{"formula": "SrIn2O4", "sg": "P21/m, monoclinic", "measured": "SrIn2O4 (Pnma): volume 13.10 Å³/atom (diffraction)", "xc": "AM05", "average volume per atom [A^3/atom]": 15.0}
{"formula": "PH4Br", "sg": "P4/nmm, tetragonal", "xc": "r2SCAN+D3(BJ)", "remark": "without LO-TO splitting", "maximum zone-center phonon frequency (no LO-TO splitting) [cm⁻¹]": 2474}
{"formula": "rhombohedral LaAlO3", "sg": "R-3c, rhombohedral", "case": "(10-10) biaxial strain, ε = +2.4%", "measured": "unstrained LaAlO3 (R-3c): band gap 5.6 eV (single crystal, optical measurement)", "xc": "r2SCAN+D4", "calculated energy band gap [eV]": 4.21}
{"formula": "CdAg5", "sg": "F-43m, cubic", "xc": "r2SCAN", "average volume per atom [A^3/atom]": 19.0}
{"formula": "BaSrPb4Te6", "sg": "C2/m, monoclinic", "case": "ε_[010] = -2.4%, uniaxial", "xc": "PBEsol", "lowest optical-branch frequency at the BZ center (negative for an imaginary mode) [cm⁻¹]": 32.10}
{"formula": "Y2SSe2", "sg": "C2/m, monoclinic", "xc": "r2SCAN", "average volume per atom [A^3/atom]": 27.8}
{"formula": "NaSc2BiO6", "sg": "R3", "xc": "PBEsol", "remark": "without LO-TO splitting", "maximum zone-center phonon frequency (no LO-TO splitting) [cm⁻¹]": 647}
{"formula": "LaTaSe4", "sg": "Cmc21, orthorhombic", "xc": "r2SCAN", "mass density [g cm⁻³]": 6.603, "mean nearest-neighbour distance [Å]": 2.591, "cell length a [Å]": 5.036, "lattice constant b [Å]": 17.82, "lattice parameter c [Å]": 7.128, "d_avg (Se site to first-shell neighbours) [Å]": 2.569}
{"formula": "MgCdZnS3", "sg": "Cm, monoclinic", "xc": "r2SCAN+D3(BJ)", "formation energy per atom [eV per atom]": -1.19}
{"formula": "BaSrHf2O6", "sg": "R3, rhombohedral", "xc": "TPSSh", "average volume per atom [A^3/atom]": 15.4}
{"formula": "Mo2Ru2CN", "sg": "Pm, monoclinic", "xc": "PBEsol", "bulk modulus B [GPa]": 325}
{"formula": "CsCl-type H4NF", "case": "applied [110]–[001] shear of +1.5%", "xc": "r2SCAN", "energy relative to the unstrained structure [meV/atom]": 0.088, "shear stress τ [GPa]": 0.325}
{"formula": "InAl2P3", "sg": "Immm, orthorhombic", "xc": "HSE06", "calculated energy band gap [eV]": 0.00}
{"formula": "ZnHfF6", "sg": "Fm-3m, cubic", "xc": "TPSS", "calculated energy band gap [eV]": 6.79}
{"formula": "BaMgO2", "sg": "Cmcm, orthorhombic", "xc": "r2SCAN", "lattice thermal conductivity at room temperature, averaged over x, y and z [W/m·K]": 6.920, "direction-averaged lattice contribution to the thermal conductivity at room temperature with every element isotopically pure [W/m·K]": 6.996}
{"formula": "NaBeAs", "sg": "P63/mmc, hexagonal", "xc": "LDA", "low-frequency dielectric constant": 12.3}
{"formula": "Nb5Cr", "sg": "Cmmm", "case": "-2.4% biaxial strain in the (010) plane", "xc": "HSE06", "average volume per atom [A^3/atom]": 16.7}
{"formula": "NbWSSe3", "sg": "P3m1, trigonal", "case": "(0001) biaxial strain, ε = -0.8%", "xc": "GFN1-xTB (tight binding)", "remark": "doubtful: it relaxed to a cell whose proportions differ from the given one's by over 8%; without LO-TO splitting", "maximum zone-center phonon frequency (no LO-TO splitting) [cm⁻¹]": 336}
{"formula": "CaPdGa2Ge", "sg": "I4mm, tetragonal", "xc": "HSE03", "D(E) averaged from about 0.2 eV below to about 0.2 eV above E_F [states/eV per atom]": 0.210, "Voigt–Reuss–Hill shear modulus [GPa]": 36.57, "Young's modulus E in the Hill approximation [GPa]": 95.05, "elastic constant C11 [GPa]": 116.1, "elastic constant C12 [GPa]": 50.27, "elastic constant C13 [GPa]": 58.59}
{"formula": "Mn3FeNi2", "sg": "P4/mmm", "xc": "PBEsol+SOC", "remark": "doubtful: the cells may be in different spin or electronic states, so their differences needn't come from the stated change", "D(E) averaged from about 0.2 eV below to about 0.2 eV above E_F [states/eV per atom]": 0.894, "largest single-site spin moment (m_max) [μ_B]": 3.495, "maximum absolute site-resolved orbital moment m_orb [μ_B]": 0.049}
{"formula": "MgCdS2", "sg": "R3m, rhombohedral", "xc": "PBEsol", "lowest optical-branch frequency at the BZ center (negative for an imaginary mode) [cm⁻¹]": 58.19, "lattice thermal conductivity at room temperature, averaged over x, y and z [W/m·K]": 11.97, "κ_L (⊥ c, 300 K) [W/m·K]": 13.45, "lattice thermal conductivity κ_L along c at room temperature [W/m·K]": 9.011, "direction-averaged lattice contribution to the thermal conductivity at room temperature with every element isotopically pure [W/m·K]": 12.40}
{"formula": "PdCu2Al", "sg": "F-43m, cubic", "xc": "PBEsol", "average volume per atom [A^3/atom]": 12.8}
{"formula": "Na2ZnSiS2Se2", "sg": "Fmm2, orthorhombic", "case": "(010) biaxial strain, ε = +1.2%", "xc": "r2SCAN", "cell length a [Å]": 7.629, "lattice constant b [Å]": 7.714, "lattice parameter c [Å]": 13.41, "mass density [g cm⁻³]": 3.043, "mean nearest-neighbour distance [Å]": 2.366, "minimum distance from Si to its nearest neighbors [Å]": 2.153}
{"formula": "YPdMgGe2", "sg": "I-4m2, tetragonal", "xc": "PBEsol", "average volume per atom [A^3/atom]": 18.4}
{"formula": "Co4HfZrSi4", "sg": "Cmmm", "xc": "mBEEF", "average volume per atom [A^3/atom]": 12.9}
{"formula": "W2Mo4RuIr", "sg": "Pmmm, orthorhombic", "xc": "PET-OMAD-S (machine-learned potential)", "formation energy per atom [eV per atom]": -0.02}
{"formula": "1T-PtTe2", "measured": "volume 24.43 Å³/atom (diffraction)", "xc": "rVV10", "average volume per atom [A^3/atom]": 26.6}
{"formula": "Y2Co3Ge", "sg": "R-3m, rhombohedral", "xc": "PBEsol", "average volume per atom [A^3/atom]": 15.1}
{"formula": "Ta2TiVN4", "sg": "P4mm, tetragonal", "xc": "MACE-MPA-0 (machine-learned potential)", "elastic constant C44 [GPa]": 81.55, "Voigt-Reuss-Hill Poisson ratio ν_VRH": 0.341, "longitudinal sound speed in the polycrystalline material [km/s]": 6.408, "polycrystalline transverse sound velocity [km/s]": 3.148, "Debye characteristic temperature from elastic data [K]": 487.6}
{"formula": "Ti3GaB", "sg": "Pm-3m", "xc": "HSE12", "lowest optical-branch frequency at the BZ center (negative for an imaginary mode) [cm⁻¹]": 159.4}
{"formula": "TaN2F4", "sg": "P-1, triclinic", "case": "ε_[001] = -3%, uniaxial", "xc": "rVV10", "distance from N to its farthest first-shell neighbor [Å]": 1.104, "average transverse strain [%]": 0.563}
{"formula": "Ti3Zn2Ga", "sg": "P4/mmm, tetragonal", "xc": "PET-OMat-S (machine-learned potential)", "Voigt–Reuss–Hill shear modulus [GPa]": 44.80, "Young's modulus E in the Hill approximation [GPa]": 118.0, "elastic constant C11 [GPa]": 133.2, "elastic constant C12 [GPa]": 90.94, "elastic constant C13 [GPa]": 94.55, "elastic constant C33 [GPa]": 137.4}